First-principles data

## Ni3PdRu2GeSi2 in #40
r2SCAN results
lattice constant a: 7.440 Å
lattice constant b: 10.11 Å
lattice constant c: 5.921 Å
density: 9.153 g/cm³
mean distance to the nearest neighbour: 2.334 Å
shortest distance from Pd to its first shell of neighbours: 2.529 Å

## terbium copper arsenide TbCuAs2 in #129, +1.5% (001) biaxial strain
PBEsol results
lattice constant a: 3.940 Å
lattice constant c: 9.376 Å
density: 8.497 g/cm³
mean distance to the nearest neighbour: 2.671 Å
shortest distance from Tb to its first shell of neighbours: 2.938 Å
longest distance from Tb to its first shell of neighbours: 3.137 Å
lab value: unstrained TbCuAs2 (ZrCuSi2 type, P4/nmm): a = 3.882, c = 9.867 Å (11 K, high-resolution neutron powder diffraction)

## cubic GeTe in #225
r2SCAN results
lattice constant a: 5.977 Å
density: 6.229 g/cm³
mean distance to the nearest neighbour: 2.988 Å
shortest distance from Ge to its first shell of neighbours: 2.988 Å
longest distance from Ge to its first shell of neighbours: 2.988 Å
lab value: a = 6.01 Å (β, rock-salt, high-temperature phase, stable above 630-700 K), density 6.16 g/cm³ (cubic, 298 K)

## Ga2Y2Ge2N in #139, at 5 GPa
r2SCAN results
lattice constant a: 4.188 Å
lattice constant c: 14.23 Å
density: 6.340 g/cm³
mean distance to the nearest neighbour: 2.351 Å
shortest distance from Y to its first shell of neighbours: 2.284 Å
longest distance from Y to its first shell of neighbours: 2.284 Å

## PtMo2Se2Te4 in P-6m2, +2% biaxial strain in the (0001) plane
r²SCAN+rVV10 results
lattice constant a: 3.629 Å
lattice constant c: 20.52 Å
density: 7.492 g/cm³
mean distance to the nearest neighbour: 2.678 Å
shortest distance from Te to its first shell of neighbours: 2.741 Å
longest distance from Te to its first shell of neighbours: 2.741 Å

## intermetallic ZrIr2Au in #123, uniaxially strained by -1% along [001]
r2SCAN results
lattice constant a: 4.109 Å
lattice constant c: 3.830 Å
density: 17.28 g/cm³
mean distance to the nearest neighbour: 2.808 Å
shortest distance from Ir to its first shell of neighbours: 2.808 Å
longest distance from Ir to its first shell of neighbours: 2.905 Å

## molybdenum vanadium rhenium sulfide Mo2VReS8 in #44, +2.4% (010) biaxial strain
r²SCAN+D3(BJ) results
lattice constant a: 3.216 Å
lattice constant b: 24.34 Å
lattice constant c: 5.581 Å
density: 5.212 g/cm³
mean distance to the nearest neighbour: 2.390 Å
shortest distance from Re to its first shell of neighbours: 2.386 Å

## TaSn2S3Te2Se in Cm
rev-vdW-DF2 results
lattice constant a: 14.11 Å
lattice constant b: 3.677 Å
lattice constant c: 9.392 Å
density: 5.957 g/cm³
mean distance to the nearest neighbour: 2.625 Å
β of the conventional cell: 103.9 °

## intermetallic Cu3In4Sn in #99
r2SCAN results
lattice constant a: 3.178 Å
lattice constant c: 15.59 Å
density: 8.110 g/cm³
mean distance to the nearest neighbour: 2.854 Å

## titanium cobalt nickel silicide TiCo2NiSi5 in #156
r2SCAN results
lattice constant a: 3.815 Å
lattice constant c: 9.406 Å
density: 5.109 g/cm³
mean distance to the nearest neighbour: 2.310 Å
shortest distance from Ni to its first shell of neighbours: 2.322 Å
longest distance from Ni to its first shell of neighbours: 2.496 Å

## Nb7Co6 in R-3m, +0.5% uniaxial strain along [11-20]
r2SCAN results
lattice constant a: 4.955 Å
lattice constant c: 25.80 Å
density: 9.088 g/cm³
mean distance to the nearest neighbour: 2.528 Å
shortest distance from Nb to its first shell of neighbours: 2.499 Å
longest distance from Nb to its first shell of neighbours: 3.154 Å

## Ti2Co3Ni2Al3 in P4mm, at 2 GPa
PBEsol results
lattice constant a: 2.830 Å
lattice constant c: 14.81 Å
density: 6.592 g/cm³
mean distance to the nearest neighbour: 2.474 Å
shortest distance from Ni to its first shell of neighbours: 2.462 Å
longest distance from Ni to its first shell of neighbours: 2.867 Å

## Si2CGe in #26, -1% (100) biaxial strain
r2SCAN results
lattice constant a: 3.454 Å
lattice constant b: 6.032 Å
lattice constant c: 5.666 Å
density: 3.962 g/cm³
mean distance to the nearest neighbour: 2.026 Å
shortest distance from C to its first shell of neighbours: 1.903 Å

## C10H5ClO3 in P-1
r²SCAN+D3(BJ) results
lattice constant a: 3.800 Å
lattice constant b: 5.875 Å
lattice constant c: 18.26 Å
density: 1.710 g/cm³
mean distance to the nearest neighbour: 1.216 Å
shortest distance from Cl to its first shell of neighbours: 1.736 Å

## Ca8Ni3Pt in Pm, -0.8% uniaxial strain along [001]
r2SCAN results
lattice constant a: 5.977 Å
lattice constant b: 4.053 Å
lattice constant c: 14.46 Å
density: 3.280 g/cm³
mean distance to the nearest neighbour: 2.746 Å
shortest distance from Ni to its first shell of neighbours: 2.348 Å

## MoNi5Al4 in P4/mmm
r2SCAN results
lattice constant a: 2.785 Å
lattice constant c: 15.38 Å
density: 6.923 g/cm³
mean distance to the nearest neighbour: 2.478 Å
shortest distance from Ni to its first shell of neighbours: 2.450 Å
longest distance from Ni to its first shell of neighbours: 2.979 Å

## Cu4In2SnSb in Pm
r2SCAN results
lattice constant a: 5.224 Å
lattice constant b: 4.122 Å
lattice constant c: 6.690 Å
density: 8.349 g/cm³
mean distance to the nearest neighbour: 2.599 Å
β of the conventional cell: 90.23 °

## intermetallic V2Sn in #139, +3% (001) biaxial strain
r2SCAN results
lattice constant a: 3.355 Å
lattice constant c: 8.623 Å
density: 7.547 g/cm³
mean distance to the nearest neighbour: 2.691 Å
shortest distance from Sn to its first shell of neighbours: 2.756 Å
longest distance from Sn to its first shell of neighbours: 2.837 Å

## tungsten vanadium chromium nitride W3VCrN5 in #160
PBEsol results
remark: not the ground state
lattice constant a: 2.841 Å
lattice constant c: 40.43 Å
density: 12.78 g/cm³
mean distance to the nearest neighbour: 2.094 Å
shortest distance from V to its first shell of neighbours: 2.049 Å
longest distance from V to its first shell of neighbours: 2.068 Å

## Pt4Cu3Al in I4/mmm, +1% biaxial strain in the (001) plane
r2SCAN results
lattice constant a: 4.023 Å
lattice constant c: 13.49 Å
density: 15.18 g/cm³
mean distance to the nearest neighbour: 2.614 Å
shortest distance from Cu to its first shell of neighbours: 2.609 Å
longest distance from Cu to its first shell of neighbours: 2.845 Å

## Sr2V3O8 in C2/m
r2SCAN results
lattice constant a: 11.71 Å
lattice constant b: 6.286 Å
lattice constant c: 4.939 Å
density: 4.455 g/cm³
mean distance to the nearest neighbour: 1.943 Å
β of the conventional cell: 110.8 °

## HgCu2GeS2Te2 in #42
r2SCAN results
lattice constant a: 8.292 Å
lattice constant b: 8.337 Å
lattice constant c: 11.20 Å
density: 6.176 g/cm³
mean distance to the nearest neighbour: 2.423 Å

## intermetallic Ti2ZnGa3 in #65, uniaxially strained by -0.5% along [100]
r2SCAN results
lattice constant a: 3.774 Å
lattice constant b: 12.11 Å
lattice constant c: 3.975 Å
density: 6.770 g/cm³
mean distance to the nearest neighbour: 2.684 Å
shortest distance from Ti to its first shell of neighbours: 2.687 Å

## iron palladium antimonide FePdSb in #129, parallel (FM) spin order
PBEsol results
lattice constant a: 3.892 Å
lattice constant c: 6.457 Å
density: 9.643 g/cm³
mean distance to the nearest neighbour: 2.694 Å

## iridium platinum germanide IrPt2Ge4 in #12
r2SCAN results
lattice constant a: 12.19 Å
lattice constant b: 3.474 Å
lattice constant c: 6.256 Å
density: 12.20 g/cm³
mean distance to the nearest neighbour: 2.500 Å
β of the conventional cell: 116.1 °

## intermetallic Sc2Co2Zn in #71
r2SCAN results
lattice constant a: 3.964 Å
lattice constant b: 5.202 Å
lattice constant c: 7.502 Å
density: 5.865 g/cm³
mean distance to the nearest neighbour: 2.433 Å

## Zn3Mg3S4Se2 in #156, uniaxially strained by +2% along [1-100]
HSE06 results
lattice constant a: 4.037 Å
lattice constant c: 19.45 Å
density: 3.406 g/cm³
mean distance to the nearest neighbour: 2.408 Å
shortest distance from S to its first shell of neighbours: 2.348 Å
longest distance from S to its first shell of neighbours: 2.460 Å

## calcium gold fluoride CaAuF5 in #2
PBEsol results
lattice constant a: 4.279 Å
lattice constant c: 5.907 Å
density: 4.503 g/cm³
mean distance to the nearest neighbour: 1.986 Å

## Mo3TiSe5Te3 in #8, +0.75% (100) biaxial strain
r²SCAN+D3(BJ) results
lattice constant a: 27.66 Å
lattice constant b: 3.361 Å
lattice constant c: 6.044 Å
density: 6.728 g/cm³
mean distance to the nearest neighbour: 2.584 Å
shortest distance from Mo to its first shell of neighbours: 2.526 Å

## In2SeS in P-6m2, -1% biaxial strain in the (0001) plane
r²SCAN+D3(BJ) results
lattice constant a: 3.907 Å
lattice constant c: 16.75 Å
density: 5.110 g/cm³
mean distance to the nearest neighbour: 2.574 Å
shortest distance from In to its first shell of neighbours: 2.530 Å
longest distance from In to its first shell of neighbours: 2.792 Å

## tantalum sulfide TaS2 in #166, at 1.5 GPa
r²SCAN+D3(BJ) results
lattice constant a: 3.346 Å
lattice constant c: 35.12 Å
density: 7.172 g/cm³
mean distance to the nearest neighbour: 2.459 Å
shortest distance from Ta to its first shell of neighbours: 2.458 Å
longest distance from Ta to its first shell of neighbours: 2.459 Å
lab value: TaS2 (phase not stated) at ambient pressure: density 6.86 g/cm³; TaS2 (γ, C19 type, R-3m) at ambient pressure: a = 3.32 Å (X-ray diffraction)

## lanthanum manganese aluminum sulfide La3MnAlS7 in #173, non-spin-polarized
r2SCAN results
lattice constant a: 10.11 Å
lattice constant c: 6.045 Å
density: 4.491 g/cm³
mean distance to the nearest neighbour: 2.449 Å
lab value: La3MnAlS7 (P63): a = 10.224, c = 6.02 Å